At the HSE06 level, the neutral chromium vacancy in MnCr2Se4 [P-1, No. 2] (periodic cell with 28 atoms) shows a calculated widest gap near the Fermi level of 0.554 eV, a calculated gap between filled and empty levels of 0.000 eV, a net spin moment of the cell of 2 μB and a largest spin moment on one atom of 4.256 μB.

According to TASK, ruthenium at the magnesium position in rocksaline MgMoN2 (substituted fraction x = 1/8) has a calculated widest gap near the Fermi level of 0.562 eV and a calculated gap between filled and empty levels of 0.562 eV.

At the HSE06 level, bismuth at the tellurium position in Ag3VTe4 [P-43m, No. 215] (Bi doping level: 25%) shows a calculated widest gap near the Fermi level of 0.880 eV and a calculated gap between filled and empty levels of 0.000 eV.

According to HSE06, the neutral tin vacancy in Ba2CaSnTe4 [P2/m, No. 10] (periodic cell with 32 atoms) has a calculated widest gap near the Fermi level of 1.938 eV and a calculated gap between filled and empty levels of 0.000 eV.

According to HSE06, strontium at the rubidium position in Rb2AsH [Cmcm, No. 63] (substituted fraction x = 1/16) (remark: doubtful) has a calculated widest gap near the Fermi level of 1.093 eV and a net spin moment of the cell of 1 μB.

At the r2SCAN level, P substituting for Se (site 4 of 8) in a sheet of Hf3Zr2S2Se8 (12.5% P) shows a calculated widest gap near the Fermi level of 0.679 eV and a calculated gap between filled and empty levels of 0.000 eV.

At the PBEsol level, cadmium at the sodium position in ordered Cs1.5Na1.5As [R-3m, No. 166] (substituted fraction x = 1/12) shows a calculated widest gap near the Fermi level of 0.202 eV and a calculated gap between filled and empty levels of 0.000 eV.

According to HSE06, neutral lead on the selenium site in MgPbSSe [P-6m2, No. 187] (periodic cell with 32 atoms) (remark: doubtful) has a calculated widest gap near the Fermi level of 0.252 eV, a net spin moment of the cell of 0.500 μB and a largest spin moment on one atom of 0.125 μB.

According to OFR2, In2Ga2P3As [Fmm2, No. 42] has a calculated widest gap near the Fermi level of 0.726 eV and a calculated gap between filled and empty levels of 0.726 eV.

At the HSE06 level, sulfur at the phosphorus position (7-fold site) in Na6WP4 [P63mc, No. 186] (substituted fraction x = 1/16) shows a calculated widest gap near the Fermi level of 1.204 eV, a calculated gap between filled and empty levels of 0.361 eV, a net spin moment of the cell of 1 μB and a largest spin moment on one atom of 0.609 μB.

At the LDA level, a neutral Te-on-Zn antisite (site 4 of 6) in Zn6S4SeTe [Cm] (36-atom cell) (remark: doubtful) shows a calculated widest gap near the Fermi level of 0.214 eV.

According to M05, a neutral In-on-Al antisite (site 1 of 2) in InAlN2 [R3m] (32-atom cell) has a calculated widest gap near the Fermi level of 2.522 eV and a calculated gap between filled and empty levels of 2.522 eV. As measured, Al0.5In0.5N (alloy, wurtzite, P63mc) has an optical gap of 2.56 eV (film, sputtered on sapphire, degenerate n-type 10^20-10^21 cm-3, Burstein-Moss shifted).

At the r2SCAN level, MgCd2Hg2Te5 [Cm, No. 8] shows a calculated widest gap near the Fermi level of 0.441 eV and a calculated gap between filled and empty levels of 0.441 eV.

According to HSE06, zirconium at the strontium position (9-fold site) in Sr4Ti3O10 [I4/mmm, No. 139] (Zr doping level: 12.5%) (remark: doubtful: the moment doesn't fit the electron count, so bands are partly filled on this k-mesh) has a calculated widest gap near the Fermi level of 3.018 eV, a calculated gap between filled and empty levels of 0.000 eV, a net spin moment of the cell of 1 μB and a largest spin moment on one atom of 0.395 μB. In experiments on Sr4Ti3O10 (I4/mmm), the band gap is 3.39 eV (film, 49.3 nm, in the basal plane, ellipsometry and reflectivity).

According to r²SCAN+rVV10, antimony at the bismuth position (6-fold site) in beta-bismuth orthoniobate (substituted fraction x = 1/4) has a calculated widest gap near the Fermi level of 2.972 eV and a calculated gap between filled and empty levels of 2.972 eV. As measured, undoped BiNbO4 (P-1) has a band gap of 3.36 eV (powder, diffuse reflectance).

According to HSEsol, SnGe3SeTe3 [Cm, No. 8] has a calculated widest gap near the Fermi level of 0.471 eV and a calculated gap between filled and empty levels of 0.471 eV.

At the HSE06 level, CdZn6Se7 [R3m, No. 160] shows a calculated widest gap near the Fermi level of 1.952 eV and a calculated gap between filled and empty levels of 1.952 eV.

According to HSE06+D3(BJ), Cu substituting for Pb in BaPb2C2O6F2 [R-3m] (1 in 8) (remark: doubtful) has a calculated widest gap near the Fermi level of 3.119 eV.

At the PBEsol level, a two-dimensional crystal of PbGe2Br6 shows a calculated widest gap near the Fermi level of 2.243 eV and a calculated gap between filled and empty levels of 2.243 eV.

At the HSE06 level, Co substituting for V in Ta2VO6 [P42/mnm] (1 in 4) (remark: not the ground state) shows a calculated widest gap near the Fermi level of 1.340 eV, a calculated gap between filled and empty levels of 1.340 eV, a net spin moment of the cell of 12 μB and a largest spin moment on one atom of 2.710 μB.

At the HSE06 level, In2GaAl5N8 [Cm] shows a calculated widest gap near the Fermi level of 3.183 eV and a calculated gap between filled and empty levels of 3.183 eV.

According to HSE06, RbCaVCl6 [P312, No. 149] (remark: doubtful) has a calculated widest gap near the Fermi level of 2.843 eV.

According to TASK, MgCd2Zn3Se6 [P3m1, No. 156] has a calculated widest gap near the Fermi level of 2.471 eV and a calculated gap between filled and empty levels of 2.471 eV.

At the HSE06 level, neutral interstitial lithium in Cu2Ti3O8 [C2/m, No. 12] (periodic cell with 26 atoms) (remark: not the ground state; doubtful: the run may have ended in a false, metastable or unconverged electronic or spin state) shows a calculated widest gap near the Fermi level of 2.448 eV, a calculated gap between filled and empty levels of 0.000 eV and a largest spin moment on one atom of 0.660 μB.